crystal; space group; case; method; remark; result; lab value
Sc2AlN3; P-3m1; -; r2SCAN meta-GGA; -; E_f -1.9 eV atom⁻¹; -
MnIr3; P4/mmm; -; PBEsol+DMFT; not the ground state; "maximum long-time d-shell magnetic moment in the paramagnetic phase 1.676 μB; largest instantaneous d-electron local moment 2.583 μB; QP mass enhancement 2.390"; -
MgCd3S3Se; P3m1; at 4 GPa; PET-MAD-S 1.6 (machine-learned potential); -; volume 24 A^3/atom; -
LaNiSb; F-43m; -; DFT-LDA; -; "C44 24.45 GPa; Voigt-Reuss-Hill Poisson ratio ν_VRH 0.310; speed of sound (longitudinal, polycrystalline) 4.399 km/s; S-wave velocity of the polycrystalline material 2.309 km/s; Debye temperature from elastic constants 272.3 K"; -
YCO3F; P-62m; -; r2SCAN meta-GGA; -; maximum zone-centre phonon frequency ω_max of the modelled cell 1500 cm-1; -
La4SnPb3O4; I4mm; -; rev-vdW-DF2; doubtful: it includes the strain energy of another functional's geometry; E_f -2.3 eV atom⁻¹; -
K2YBiSeS3; Pm; -; DFT (PBEsol); -; electron effective mass m* 0.39 m_0; -
Pt3Se2; R32; -; DFT (PBEsol); -; "C33 224.9 GPa; C44 14.47 GPa; intraband plasma frequency ωp (isotropic average) 3.322 eV; ωp (basal plane) 3.121 eV; intraband plasma frequency ωp (E ∥ c) 3.690 eV; ρ × λ (directional average) 21.80 10⁻¹⁶ Ω m²"; -
Mg5SeTe4; I-4m2; -3% biaxial strain in the (001) plane; r2SCAN meta-GGA; -; εs 7; -
Sc2Co2Al; Immm; -; r2SCAN meta-GGA; without LO-TO splitting; highest-frequency Γ mode without LO–TO splitting 356 cm-1; -
Mg2Mn2S3Te; Pm; -; HSE06 hybrid DFT; -; "theoretical lowest direct bandgap 2.177 eV; largest atomic spin magnetic moment 4.423 μB"; -
RhAuSn2; P-3m1; -; r2SCAN meta-GGA; -; "mean density of states in a window of roughly ±0.2 eV centred on EF 0.416 states/eV per atom; intraband plasma frequency ωp (isotropic average) 6.888 eV; ωp (basal plane) 7.636 eV; intraband plasma frequency ωp (E ∥ c) 5.072 eV; ρ × λ (directional average) 10.29 10⁻¹⁶ Ω m²; bulk resistivity × MFP, basal plane 8.383 10⁻¹⁶ Ω m²"; -
MgZn4O5; I-4m2; -; PBEsol+U; -; theoretical lowest direct bandgap 2.085 eV; Zn0.8Mg0.2O (alloy, Fm-3m): smallest direct gap = 4.73 eV (film, abstract says band gap)
NaAgHgSiSeTe3; P1; -; SG4; -; volume 29 A^3/atom; -
Pb2ZrNbO6; R3m; -; SevenNet-l3i5 (machine-learned potential); -; compression modulus 123 GPa; -
VNi2Zn; P4/mmm; -; PET-OMat-S (machine-learned potential); -; volume 12 A^3/atom; -